SrPbTi2O6 [P4mm]
functional: SevenNet-l3i5+D3(BJ) (machine-learned potential)
softest optical mode frequency at q = 0 (negative if unstable): 38.00 cm^-1

InAgO [P4/mmm]
functional: GGA-PBEsol
average volume per atom: 17.0 A^3/atom

ordered Sc0.5In0.5N [R-3m], +2% biaxial strain in the (0001) plane, other dimensions held
functional: r²SCANh
calculated minimum direct band gap: 3.052 eV

TaSe2 [P63/mmc], on the lattice of TaS2
functional: PBE+D3(BJ)
⟨d_NN⟩: 2.556 angstrom
average nearest-neighbor distance at the 3-coordinate Se site: 2.556 angstrom

PbSi7C8 [R3m]
functional: PET-OMAD-S (machine-learned potential)
K_0: 194 GPa

Ru2CoNi [P3m1]
functional: r²SCAN
DOS near E_F (about ±0.2 eV): 0.987 states/eV per atom
spin polarisation near the Fermi level: -23.38 %
maximum spin magnetic moment on a single atom: 1.891 μ_B

PtCuAl3 [P-3m1]
functional: SevenNet-l3i5 (machine-learned potential)
K_0: 125 GPa

ordered AlP0.8As0.2 [Imm2]
functional: GFN1-xTB (tight binding)
Voigt–Reuss–Hill shear modulus: 36.49 GPa
aggregate Young's modulus Y (VRH): 93.15 GPa
Voigt-Reuss-Hill Poisson ratio ν_VRH: 0.276
H_V (empirical estimate): 5.511 GPa
polycrystalline P-wave velocity: 6.760 km/s
polycrystalline transverse sound velocity: 3.759 km/s

Sr2MnFeO6 [Fm-3m], at 2.5 GPa
functional: GGA-PBEsol
maximum spin magnetic moment on a single atom: 2.911 μ_B

Co3Cu [C2/m]
functional: BLYP
E_f: 0.10 eV atom⁻¹

Ag3AuCu2Sn2 [Amm2], -2.25% biaxial strain in the (001) plane
functional: rSCAN
calculated VBM–CBM gap: 0.00 eV

CuSe [Fm-3m]
functional: GGA-PBE
average volume per atom: 17.3 A^3/atom
experiment: CuSe (P63/mmc): volume = 19.31 Å³/atom (diffraction)

AlB5P6 [Cm]
functional: GGA-PBE
average volume per atom: 13.1 A^3/atom

Pd3AgSn [R3m]
functional: GGA-PBEsol
DOS near E_F (about ±0.2 eV): 0.902 states/eV per atom

MgCdZn2Se4 [P3m1]
functional: SevenNet-l3i5 (machine-learned potential)
Voigt–Reuss–Hill shear modulus: 16.80 GPa
aggregate Young's modulus Y (VRH): 45.12 GPa
single-crystal elastic constant C11: 69.49 GPa
single-crystal elastic constant C12: 38.04 GPa
single-crystal elastic constant C13: 32.47 GPa
single-crystal elastic constant C33: 87.70 GPa

Au5Ag6Sn3 [P3m1]
functional: SevenNet-0 (machine-learned potential)
E_f: 0.04 eV atom⁻¹